Calculated properties

compound	space group	case	functional	atomic volume [Å^3/atom]	measured
CsBr₂F	P4/mmm, no. 123	biaxially strained by +3% in the (001) plane	WC	35.0	-
ZnO	F-43m, no. 216	-	optB88-vdW	12.2	ZnO (P63mc): volume = 11.90 Å³/atom (293 K, diffraction)